1. SnFe3 (Fm-3m), AFM, alternating (110) planes: PBE magnetization M 0.00 μB/atom [observed: SnFe3 (P63/mmc): saturation moment per atom = 1.7 μB (single crystal, 2 K, SQUID magnetometry)]